DFT results

## PrRh₂Si₂ in No. 139
PBEsol results
average volume per atom: 16.4 Å³ per atom

## KNaO in No. 65
MACE-MPA-0 (machine-learned potential) results
average volume per atom: 21.5 Å³ per atom

## ZnCdGaNO₂ in No. 4
PBEsol results
average volume per atom: 12.9 Å³ per atom

## La₂Ni₂O₅ in No. 15
HSE06 results
average volume per atom: 12.7 Å³ per atom

## GaAl₃BAs₅ in No. 44
PET-OMat-S (machine-learned potential) results
average volume per atom: 21.5 Å³ per atom

## YCo₂Ge₂ in No. 129
r2SCAN results
average volume per atom: 15.5 Å³ per atom

## Al₅InSb₆ in No. 157
HSE06 results
average volume per atom: 30.2 Å³ per atom

## In2Au4BiSb in Pmm2
PBEsol results
average volume per atom: 23.1 Å³ per atom

## TaGe₂ in No. 69
r2SCAN results
average volume per atom: 16.1 Å³ per atom
experimental value: TaGe2 (P6222): volume = 15.79 Å³/atom (diffraction)

## BiAlO₃ in No. 62
PBEsol results
average volume per atom: 10.8 Å³ per atom

## Li₅RuO₄ in No. 12
HSE06 results
average volume per atom: 10.0 Å³ per atom

## monoclinic AlNbO₄ in No. 12
SevenNet-0+D3(BJ) (machine-learned potential) results
average volume per atom: 12.0 Å³ per atom